AgMo2O2(PO4)(P2O7) (P21/c): theory against experiment

### Volume
| source | value | notes |
|---|---|---|
| r2SCAN+U | 13.18 Å³/atom | calculated |
| expt. | 13.10 Å³/atom | diffraction |